[PET-OMat-S (machine-learned potential)] ScPdC2 (#129): formation energy from the elements = -0.11 eV per atom
[PBE] Ag2Cu3NiSn2 (#6), -3% uniaxial strain parallel to [010]: atomic volume = 16.0 Å³ per atom
[LAK] CdZnMn4O8 (#22), +3% isotropic strain within the (001) plane: magnetic moment = 0.00 μB per atom
[PBE] NiNb2O6 (nickel niobate) (#136): computed band gap = 0.97 eV; vs observed: NiNb2O6 (columbite-type orthorhombic, Pbcn): band gap 2.2 eV
[PBEsol] K2PbClF6 (#225), at p = 1 GPa: density of states N(E) averaged over approximately E_F ± 0.2 eV = 0.752 states/eV per atom
[PBE+U] MnFe2F9 (#12): magnetic moment = 1.17 μB per atom
[WC] Sc3InN4 (R-3m), +1.6% uniaxial strain along [0001]: electron effective mass = 0.40 m_e
[PBE] Pt2PdNiGe4 (#6), -1.5% uniaxial strain parallel to [001]: atomic volume = 16.2 Å³ per atom
[PBEsol] FeCoNi (Amm2), -1.5% biaxial strain in the (001) plane: density of states N(E) averaged over approximately E_F ± 0.2 eV = 0.977 states/eV per atom, spin polarization near E_F = -44.43 %, largest local spin magnetic moment μ_spin = 2.326 μB, average in-plane normal stress (+ tensile, − compressive) = -4.693 GPa
[PET-OMat-S (machine-learned potential)] GaAl2B2N5 (#160): atomic volume = 9.0 Å³ per atom
[PET-OMAD-S (machine-learned potential)] YRh3C (#221), +3% uniaxial strain parallel to [111]: lowest q = 0 optical phonon frequency ν_opt (minus sign if imaginary) = 115.1 cm-1
[PBE] Cd2Bi (P6/mmm), on the lattice of In2Bi: mean nearest-neighbour (NN) spacing = 3.255 Å, average distance from the Cd site to its 11 nearest neighbors = 3.463 Å
[PBEsol] CoNiCu4 (#166): magnetic moment = 0.25 μB per atom
[MACE-MPA-0 (machine-learned potential)] GdScO3 (gadolinium scandate) (#156): atomic volume = 13.0 Å³ per atom; vs observed: GdScO3 (Pnma): volume 12.47 Å³/atom (diffraction)
[GW (G0W0 from PBEsol)] tetragonal YOCl (P4/nmm), +3% biaxial strain in the (001) plane, other dimensions held: computed minimum direct band gap = 7.108 eV
[PET-MAD-S 1.6 (machine-learned potential)] GaScN2 (#8): formation energy from the elements = -1.23 eV per atom
[r²SCAN] wurtzite AlAs (P63mc): harmonic mean of the directional hole effective masses = 0.328 m_e, G_Hill = 44.02 GPa, Young's modulus (Voigt–Reuss–Hill average) = 110.8 GPa, elastic stiffness constant C11 = 141.1 GPa, elastic stiffness constant C12 = 51.37 GPa; vs observed: AlAs (F-43m): shear modulus 42.4 GPa, Young's modulus 116 GPa
[PBE] CdMnSe2 (R-3m), -0.75% uniaxial strain along [0001]: average transverse strain = 0.245 %
[PET-OMat-S (machine-learned potential)] Fe4PtNi3 (C2/m), +2% biaxial strain in the (001) plane: E_strain = 10.56 meV/atom, average in-plane normal stress (+ tensile, − compressive) = 6.688 GPa
[r²SCAN] niobium iron antimonide half-Heusler: ν_VRH = 0.288, longitudinal sound velocity v_l (polycrystalline) = 5.874 km/s, transverse elastic wave velocity in the polycrystal = 3.205 km/s, θ_D from the mean sound velocity = 411.3 K; vs observed: Debye temperature 375 K (polycrystal, calorimetric, C/T vs T² fit below 11 K)
[WC] TaNbC2 (#156), at the lattice parameters of TaNbN2: density of states N(E) averaged over approximately E_F ± 0.4 eV = 0.658 states/eV per atom
[PBEsol] InGaO3 (#161), -0.8% isotropic strain within the (0001) plane: strain component in the direction normal to (0001) = 0.717 %
[PBE] Fe3P2O10 (C2/m), +1% uniaxial strain along [100]: longest Fe bond length in the first coordination shell = 2.145 Å, average transverse strain = -0.217 %
[MS2] KScNb2O6 (P4/mmm) (remark: doubtful: it includes the strain energy of another functional's geometry): formation energy from the elements = -2.48 eV per atom
[LDA] ZnGeAs2 (zinc germanium arsenide) (#115): computed band gap = 0.00 eV; vs observed: ZnGeAs2 (chalcopyrite, I-42d): band gap 1.15 eV (300 K)
[PBEsol] D022 Mn3Ga, under uniaxial strain of +3% in the [100] direction, other dimensions fixed: magnetic moment = 0.40 μB per atom; vs observed: unstrained Mn3Ga (tetragonal D0_22, I4/mmm): saturation moment per atom 0.25 μB (approximate value)
[MACE-MPA-0 (machine-learned potential)] PdNi3Si2 (#164), at p = 6 GPa: atomic volume = 11.5 Å³ per atom
[r2SCAN+rVV10] CrPI (P-6m2), on the lattice of MoPI: density of states N(E) averaged over approximately E_F ± 0.2 eV = 0.610 states/eV per atom, spin polarization near E_F = 99.97 %, largest local spin magnetic moment μ_spin = 3.731 μB
[BLYP] SiGe (#164), +1.6% isotropic strain within the (11-20) plane: lowest q = 0 optical phonon frequency ν_opt (minus sign if imaginary) = 88.04 cm-1
[EAM (force field)] CoNiCu2 (#25) (remark: without LO-TO splitting): highest optical phonon frequency at Γ = 289 cm-1
[r²SCAN] Li8HfO6 (#148), at p = 2.5 GPa: atomic volume = 8.5 Å³ per atom
[r2SCAN+D3(BJ)] TaWMo2S8 (Imm2), +1.2% biaxial strain in the (010) plane: longest Ta bond length in the first coordination shell = 2.459 Å, strain component in the direction normal to (010) = -0.348 %